Sn4CGe3 [P3m1, #156], +1.8% shear, axes [0001] and [1-100] by HISS => theoretical bandgap 0.00 eV
Pb2Se3 [R-3m, #166] by r2SCAN+rVV10 => theoretical bandgap 0.00 eV
HfPtIn [P-62m, #189] by v2-sregTM => theoretical bandgap 0.00 eV
CsRbNaYCl6 [F-43m], -2.4% biaxial strain in the (001) plane by PBEsol => theoretical bandgap 4.98 eV
Sc3Ga2Al2N7 [R3m, #160], +1.2% strain applied along the [11-20] axis by HSE06 => theoretical bandgap 1.79 eV
PbH4 [C2/c], at 2 GPa by evGW@r2SCAN => theoretical bandgap 6.05 eV
Na2Ba2UO2S4 [P-1, #2], +3.6% strain applied along the [001] axis by HSE06 => theoretical bandgap 2.67 eV
Cu2MnSnS4 (copper manganese tin sulfide) [Aem2, #39] by BEEF-vdW => theoretical bandgap 0.00 eV [measured: Cu2MnSnS4 (stannite, I-42m): band gap = 1.59 eV (direct)]
HfFe5 [F-43m, #216], biaxial ε∥ = +2%, (001) plane by PBEsol+DMFT => theoretical bandgap 0.00 eV
CsAgAu2Se2 [C2/m, #12] by HSE06 => theoretical bandgap 2.58 eV
PtAuAs2 [P-3m1, #164] by LDA => theoretical bandgap 0.00 eV
IrSb [P63/mmc] by HSE06 => theoretical bandgap 0.00 eV
Zn2GeVAs4 [I-42m, #121] by PBEsol (remark: not the ground state) => theoretical bandgap 0.00 eV
Ta3Nb [Cmcm, #63] by HSE06 => theoretical bandgap 0.00 eV
Mg2Au5P2 [P4/mmm, #123] by HSE06 => theoretical bandgap 0.00 eV
ZnTe (zinc telluride) [P6_3mc, #186], biaxial ε∥ = +2%, (0001) plane by HSE06@PBE => theoretical bandgap 1.89 eV [measured: unstrained ZnTe (F-43m): band gap = 2.26 eV (298 K)]
NiPbH6 [R-3m, #166] by HSE06 => theoretical bandgap 3.14 eV
Mg2Ge2P3As [C2, #5] by SCAN0 => theoretical bandgap 2.80 eV
WMo3S6Se2 [Imm2, #44], +5.4% shear, axes [001] and [100] by LDA => theoretical bandgap 0.72 eV
BaIrRh2In4 [R-3m], +4.5% biaxial strain in the (11-20) plane, other dimensions held by PBEsol+DMFT => theoretical bandgap 0.00 eV
ZnSiO3 (zinc metasilicate) [Amm2, #38] by HSE06 => theoretical bandgap 4.84 eV
Au4In [Imma, #74] by r2SCAN-L => theoretical bandgap 0.00 eV
Lu3CuGeS7 [P6_3, #173], under 2.5 GPa by HSE06 => theoretical bandgap 2.81 eV
CSi3 [P-4m2] by PBEsol => theoretical bandgap 0.00 eV
Y3TaO7 [Cmcm, #63] by r2SCANh => theoretical bandgap 4.86 eV
2H β-gallium monoselenide, +1% [0001] uniaxial strain, lateral dimensions fixed by B3LYP => theoretical bandgap 2.27 eV [measured: unstrained GaSe (P63/mmc): band gap = 2.0 eV]
RuIrO4 [Cmmm, #65], +3% strain applied along the [010] axis by LDA => theoretical bandgap 0.00 eV
La4NiO8 [Cmmm, #65] by HSEsol => theoretical bandgap 2.02 eV
Pb3SnSeTe2S [C2, #5] by HSE06 (remark: doubtful: the cells may differ in a second way, such as a distortion that only some of them made, so their differences needn't come from the stated change) => theoretical bandgap 0.65 eV
InAlP2 [P-4m2, #115] by PBEsol => theoretical bandgap 1.50 eV [measured: In0.5Al0.5P (zincblende random alloy, F-43m): smallest direct gap = 2.6 eV (film, low-temperature optical absorption)]
BaTl2Se2O8 [R-3m, #166], +1.8% shear, axes [0001] and [11-20] by r²SCAN => theoretical bandgap 4.14 eV
Sn3Si5C8 [P3m1], at 0.5 GPa by HSE06 => theoretical bandgap 0.00 eV